Ta4Ni (#87) was studied in DFT-r2SCAN, where its incompressibility equals 204 GPa. α-WO3 (#129) (shear strain of +4.5% between the [100] and [001] directions) was studied in r2SCAN50, where its calculated band gap Eg equals 4.72 eV. As measured, unstrained WO3 (phase not stated) has a band gap of 2.6 eV (direct). D023 Pd3In was studied in DFT-HSE06 (remark: doubtful: the average over energy may be far from the value at the Fermi level itself, and can even change the other way), where its average DOS within approximately ±0.2 eV of the Fermi level equals 0.137 states/eV per atom. Within TPSS, VPd3 (#69) is found to have a net magnetization of 0.00 μB per atom. Nb3Al2 (#127) (10 GPa) was studied in MS2, where its average DOS within approximately ±0.2 eV of the Fermi level equals 0.373 states/eV per atom. cubic BaFeO3 (+2.4% strain along [001], no Poisson relaxation) was studied in TPSS, where its net magnetization equals 0.72 μB per atom. Experimentally, unstrained BaFeO3 (cubic perovskite, Pm-3m) has a saturation moment per atom of 0.7 μB (powder, in a saturating field, magnetisation). Within PET-MAD-S 1.6 (machine-learned potential), Sr2Pd3AuBi4 (P-4m2) (remark: without LO-TO splitting) is found to have a highest Γ-point phonon frequency of 160 cm⁻¹. Within DFT-PBEsol, Mo4N3 (#12) is found to have a volume per atom of 10.6 Å³ per atom. C10H6Tl2F4N4 (#12) (4 GPa) was studied in r2SCAN+D3(BJ) (remark: without LO-TO splitting), where its highest Γ-point phonon frequency equals 3301 cm⁻¹. Within EV93, RaCr2Bi2 (I4/mmm) (-1% biaxial strain in the (110) plane) is found to have a calculated band gap Eg of 0.00 eV. Within HISS+SOC, GaAl3P3Bi (#160) is found to have an elastic tensor component C13 of 41.22 GPa, an elastic tensor component C33 of 160.6 GPa, an elastic tensor component C44 of 42.65 GPa, an isotropic Poisson ratio (VRH) of 0.253, a polycrystalline longitudinal sound velocity of 5.879 km s⁻¹ and a transverse elastic wave velocity in the polycrystal of 3.379 km s⁻¹. pyrite-type PbO2 (Pa-3) (+4.5% uniaxial strain along [001]) was studied in MACE-MPA-0 (machine-learned potential), where its energy difference ΔE with respect to the unstrained lattice equals 12.10 meV atom⁻¹ and its axial stress under uniaxial loading (tensile positive) equals 6.376 GPa.